{"compound": "ThNTe₂", "space_group": "Cmcm", "method": "optB86b-vdW", "mass density [g/cm3]": 7.97, "formation energy with respect to competing phases [meV atom⁻¹]": 83, "total DOS at the Fermi energy [per eV per atom]": 0.25}
{"compound": "MnAlCl₅", "space_group": "C2/c", "method": "r2SCAN+U", "maximum spin polarization of the current over all directions [%]": 0.0, "largest altermagnetic band splitting [eV]": 0.00, "average altermagnetic spin splitting [eV]": 0.000, "energy of the lowest non-altermagnetic order relative to the lowest altermagnetic order [meV per magnetic atom]": -0.3}
{"compound": "VOF₂", "space_group": "P4/nmm", "method": "r2SCAN+U", "magnetic polarization J [T]": 0.00, "energy by which FM order is favored over the best competing order [meV per magnetic atom]": -26}
{"compound": "CsPd₃O₄", "space_group": "P4/mmm", "method": "r²SCAN", "volume per atom [Å^3/atom]": 19.8}
{"compound": "KBaMgF₅", "space_group": "P4/nmm", "method": "r2SCAN+rVV10", "volume per atom [Å^3/atom]": 14.5}
{"compound": "K2Nb3Cl9", "space_group": "C2/m", "method": "r2SCAN+rVV10", "volume per atom [Å^3/atom]": 24.8}
{"compound": "NaV₂O₄", "space_group": "C2/m", "method": "r2SCAN+U", "volume per atom [Å^3/atom]": 11.9, "measured": "NaV2O4 (C2/c): volume = 11.58 Å³/atom (293 K, diffraction)"}
{"compound": "Ba₂FeSbO₆", "space_group": "P3m1", "method": "r²SCAN", "E_form [eV/atom]": -2.32}
{"compound": "GdC4", "space_group": "P21/c", "method": "r²SCAN", "net spin moment [μB/atom]": 0.00}
{"compound": "Sr₂AlWO₆", "space_group": "I4/mmm", "method": "r2SCAN+U", "net spin moment [μB/atom]": 0.00}
{"compound": "ThAsNSe₂", "space_group": "P2₁/m", "method": "r²SCAN", "E_form [eV/atom]": -1.16}
{"compound": "MnIn₂CrO₇", "space_group": "C2/m", "method": "r2SCAN+U", "volume per atom [Å^3/atom]": 10.6}
{"compound": "SrCaMn₂O₆", "space_group": "P-6m2", "method": "r2SCAN+U", "largest atom-resolved magnetic moment [μB]": 2.51, "magnetic polarization J [T]": 0.00, "energy by which FM order is favored over the best competing order [meV per magnetic atom]": -115.6}
{"compound": "PrAcN₂", "space_group": "Pna2₁", "method": "r²SCAN", "remark": "4f levels left out", "calculated band gap [eV]": 1.17}
{"compound": "TeF₄", "space_group": "P2₁2₁2₁", "method": "r2SCAN+rVV10", "calculated Eg^dir [eV]": 4.96}
{"compound": "MnSe", "space_group": "P-3m1", "method": "r2SCAN+rVV10", "mass density [g/cm3]": 4.78, "formation energy with respect to competing phases [meV atom⁻¹]": 73, "cohesive energy [eV/atom]": 3.94, "measured": "MnSe (cubic, Fm-3m): density = 5.35 g/cm³; MnSe (α, Fm-3m): cohesive energy = 697.9 kJ/mol (0 K, mass spectrometry)"}